{"compound": "cubic perovskite potassium niobate", "system": "ε_biax = +1.5% in the (001) plane", "measured": "unstrained KNbO3 (cubic, Pm-3m): highest zone-centre phonon = 815 cm⁻¹ (1180 K, LO3 mode, IR reflectance)", "method": "PBEsol", "remark": "without LO-TO splitting", "highest phonon wavenumber at q = 0 (without LO–TO splitting) [1/cm]": 487}
{"compound": "Al2PAs", "space_group": "No. 160", "method": "PBE", "remark": "without LO-TO splitting", "highest phonon wavenumber at q = 0 (without LO–TO splitting) [1/cm]": 432}
{"compound": "tetragonal perovskite lead titanate", "system": "[001] axis strained uniaxially by -0.8%", "measured": "unstrained PbTiO3 (tetragonal perovskite, P4mm): highest zone-centre phonon = 626.8 cm⁻¹ (ceramic, 300 K, unpolarised Raman)", "method": "PBE", "remark": "without LO-TO splitting", "highest phonon wavenumber at q = 0 (without LO–TO splitting) [1/cm]": 747}
{"compound": "GeZn2O3", "space_group": "P63mc", "method": "PBEsol", "remark": "without LO-TO splitting", "highest phonon wavenumber at q = 0 (without LO–TO splitting) [1/cm]": 498}